DFT results

Crystal; Space group; System; Functional; Remark; Result; experiment
Pd3TeS3Se2; P3m1; -; rVV10; -; minimum optical phonon frequency ω_min at the Γ point (imaginary modes negative) 35.11 cm-1; -
orthorhombic InCd₂Ba₂; Immm, No. 71; -; r2SCAN; -; "density ρ 5.865 g cm⁻³; lattice parameter along the a axis 5.051 Å; ⟨dNN⟩ (Cd site, 10-fold coordination) 3.429 Å"; -
tetragonal ZnPtSi; P4/nmm, No. 129; -; HSE06; -; DOS near EF (about ±0.2 eV) 0.316 states/eV per atom; -
tetragonal In₂Pt₂Sr; I4/mmm, No. 139; -; PBEsol; -; "in-plane ρλ product 10.49 10⁻¹⁶ Ω m²; c-axis resistivity scaling figure of merit (ρ0λ) 14.36 10⁻¹⁶ Ω m²; ν (Hill average) 0.391; speed of sound (longitudinal, polycrystalline) 3.430 km s⁻¹; S-wave velocity of the polycrystalline material 1.453 km s⁻¹; elastic-constant Debye temperature TD 172.9 K"; -
trigonal NaKAsH; P3m1, No. 156; -; LDA; -; cell volume per atom 22 A^3/atom; -
monoclinic AlGa₂InAs₄; Cm, No. 8; -; LDA; doubtful: it includes the strain energy of another functional's geometry; E_f -0.3 eV per atom; -
AgSeO3; P21/m; -; r2SCAN; -; calculated min. direct gap 1.183 eV; -
monoclinic Sn₂Cu₂Mg; C2/m, No. 12; -; AM05; -; cell volume per atom 20 A^3/atom; -
cubic IrGe; P2₁3, No. 198; -; PBEsol; -; "DOS near EF (about ±0.2 eV) 0.174 states/eV per atom; arithmetic mean of the Voigt and Reuss shear moduli 58.69 GPa; Hill-averaged Young's modulus 162.2 GPa; single-crystal elastic constant C11 316.3 GPa; single-crystal elastic constant C12 184.8 GPa; single-crystal elastic constant C44 54.41 GPa"; -
rhombohedral ZnSiAs₂; R3m, No. 160; -2% biaxial strain in the (11-20) plane; r2SCAN; -; "DOS near EF (about ±0.2 eV) 0.096 states/eV per atom; strain energy Es 6.620 meV atom⁻¹; ⟨σ∥⟩ (tension positive) -2.551 GPa"; -
trigonal Al₂Ga₂PSb₃; P3m1, No. 156; -; PET-MAD-S 1.6 (machine-learned potential); -; "single-crystal elastic constant C44 28.09 GPa; ν (Hill average) 0.259; HV (empirical estimate) 4.981 GPa; speed of sound (longitudinal, polycrystalline) 4.709 km s⁻¹; S-wave velocity of the polycrystalline material 2.687 km s⁻¹; elastic-constant Debye temperature TD 297.1 K"; -
HgI2Br; P1; -; SCAN+rVV10; -; cell volume per atom 38 A^3/atom; -
monoclinic AlZnCuSe₃; Cm, No. 8; -; PET-OMat-S+D3(BJ) (machine-learned potential); -; incompressibility 68 GPa; -
orthorhombic Ni₆TiHf; Cmmm, No. 65; -; HSE06; -; DOS near EF (about ±0.2 eV) 0.361 states/eV per atom; -
orthorhombic Ag₂BaSiSe₂S₂; Fmm2, No. 42; -; AM05; -; cell volume per atom 24 A^3/atom; -
rhombohedral WYN₃; R3c, No. 161; at 10 GPa; r2SCAN; without LO-TO splitting; top zone-centre optical mode 1033 cm-1; -
orthorhombic NiCo₃Rh₂Ti₂; Fmmm, No. 69; -; r2SCAN+rVV10; -; cell volume per atom 12 A^3/atom; -
MgPt6Sn; P4/mmm; -; PBEsol; -; E_f -0.5 eV per atom; -
orthorhombic Mn₃MgSTe₃; Amm2, No. 38; -; HSE06; not the ground state; calculated band gap 1.7 eV; -
TaHfMo4; P-3m1; on the lattice of TaNbMo4; HSE06; -; calculated band gap 0.0 eV; -
D019 GaFe₃; -; +1.6% uniaxial strain along [0001], other dimensions held; LDA; -; "DOS near EF (about ±0.2 eV) 1.067 states/eV per atom; degree of spin polarisation around EF 17.98 %; largest local magnetic moment (spin contribution) 1.806 μB; strain energy Es 3.108 meV atom⁻¹; axial stress under uniaxial loading (tensile positive) 5.771 GPa"; unstrained GaFe3 (Fm-3m): ordered moment 2.5 μB (for Fe)
trigonal Ta₂Na₂SeS₃; P3m1, No. 156; -; PET-OMat-S (machine-learned potential); -; minimum optical phonon frequency ω_min at the Γ point (imaginary modes negative) 38.31 cm-1; -
monoclinic CdH₄O₂Br₂; C2/m, No. 12; on the lattice of MgH4O2Br2; PBEsol; without LO-TO splitting; top zone-centre optical mode 3394 cm-1; -
W3Al4; I4/mmm; on the lattice of W3Si4; r2SCAN; without LO-TO splitting; top zone-centre optical mode 427 cm-1; -